compound	symmetry	system	theory	remark	result	expt.
monoclinic C6Ti5W	C2/m, No. 12	(131) surface	RPBE	on (131), O next to Ti, H to C	energy of H2O's fragments side by side in RPBE -0.20 eV	-
orthorhombic CuMg2	Fddd, No. 70	(100) surface	r2SCAN meta-GGA	-	work function 3.84 eV	-
trigonal Hf5O36SnSr24	P-3, No. 147	-	HSE06 hybrid DFT	-	calculated band gap 5.24 eV	-
Sc4As3S	Cmmm	-	r2SCAN meta-GGA	-	volume 19.8 Å³ per atom	-
tetragonal Al5Mn3	P4/mmm, No. 123	-	r2SCAN meta-GGA	-	root-mean-square Fermi velocity 4.64 10⁵ m/s; plasma frequency along a 4.00 eV; plasma frequency along b 4.00 eV; plasma frequency along c 2.50 eV	-
orthorhombic BaLu2O4	Pnma, No. 62	-	the study of doping limits (r2SCAN, against HSE06's band edges)	-	n-type doping limit below the conduction-band bottom 0.17 eV; p-type doping limit above the valence-band top 0.52 eV	-
monoclinic Ba2GeN	P2_1/c, No. 14	neutral missing N atom (VN)	r2SCAN meta-GGA	-	change of the net moment by a vacancy 1 μB	-
tetragonal NNb2Ti	P4/nmm, No. 129	-	r2SCAN meta-GGA	-	shear modulus 48 GPa; Young's modulus 134 GPa	-
monoclinic C2Sc2V	C2/c, No. 15	-	r2SCAN meta-GGA	-	density 4.03 g/cm³; energy above competing phases -8 meV/atom; cohesive energy 6.23 eV/atom; states at Fermi level 0.44 per eV per atom	-
cubic CdMg3S4	P-43m, No. 215	-	DD-RSH-CAM	-	calculated band gap by DD-RSH-CAM 4.72 eV	-
triclinic GaGd8Lu7O24	P-1, No. 2	-	r2SCAN meta-GGA	-	shear modulus 72 GPa; Young's modulus 189 GPa	-
Na2LiAlF6	P21/c	-	r2SCAN+rVV10	-	volume 10.2 Å³ per atom	volume = 10.63 Å³/atom (293 K, diffraction)